Simulation summary

compound	symmetry	method	result	expt.
Pt6IrNi5	Immm	r²SCAN	Ir spin moment magnitude (with SOC) 0.57 μB; Pt spin moment magnitude (with SOC) 0.34 μB; total spin moment (SOC included) 6.73 μB per formula unit	-
Ni2In-type EuH2	-	HSE06	calculated direct gap Eg^dir 1.53 eV	EuH2 (Pnma): band gap 1.85 eV (optical absorption)
Lu2C3N6	R-3c	r2SCAN shifted to the HSE06 gap	RI (long-wavelength limit) 1.93; high-frequency dielectric constant 3.71; n(589 nm) 1.98; Δn (long-wavelength limit) 0.579; 589 nm birefringence 0.637; reciprocal dispersive power 27	-
Zn6RhNiSr2	Fm-3m	r²SCAN	Bader volume averaged over Sr sites 20.3 Å^3; Bader volume averaged over Ni sites 16.3 Å^3; Bader volume averaged over Rh sites 23.4 Å^3; Bader volume averaged over Zn sites 21.3 Å^3	-
Sc2Mg2CuAuZn2	P-4m2	r²SCAN	number of 3d electrons per scandium atom in filled states 2.3; centre of gravity of the occupied Sc 3d states with respect to the Fermi energy -1.71 eV; number of 3d electrons per copper atom in filled states 9.8; centre of gravity of the occupied Cu 3d states with respect to the Fermi energy -3.05 eV; number of 5d electrons per gold atom in filled states 9.7; centre of gravity of the occupied Au 5d states with respect to the Fermi energy -5.16 eV	-
Cs4RbK3Br8	R-3m	r2SCAN+rVV10 shifted to the HSE06 gap	RI (long-wavelength limit) 1.62; high-frequency dielectric constant 2.63; n(589 nm) 1.64; Δn (long-wavelength limit) 0.004; 589 nm birefringence 0.004; reciprocal dispersive power 38	-
IrTa3N	Cmcm	r²SCAN	Ta 5d partial density of states at the Fermi level per eV per Ta atom 0.75; Ir 5d partial density of states at the Fermi level per eV per Ir atom 0.56; N 2p partial density of states at the Fermi level per eV per N atom 0.062	-
Ir9CoW2	P4/mmm	r²SCAN	calculated VBM–CBM gap 0.00 eV	-
YNi2Al2	I4/mmm	r²SCAN	CIELAB lightness 76; CIELAB red-green coordinate a* 6; colour coordinate b* 5; CIELAB chroma 8	-
CaNiPtO4	Imma	r2SCAN+U shifted to the HSE06 gap	index of refraction for a-polarized light (589 nm) 2.13; refractive index for 589 nm light polarised parallel to the b-axis 2.33; refractive index at 589 nm for light polarized along c 2.27	-
PdAsSe	P2_1/c	r²SCAN	As–Se nearest-neighbor distance 2.45 Å; Pd–As nearest-neighbor distance 2.50 Å	-
Y2MgHf	P4/mmm	r²SCAN	average partial charge on yttrium by Bader partitioning 0.99 e; average partial charge on magnesium by Bader partitioning -0.63 e; average partial charge on hafnium by Bader partitioning -1.34 e	-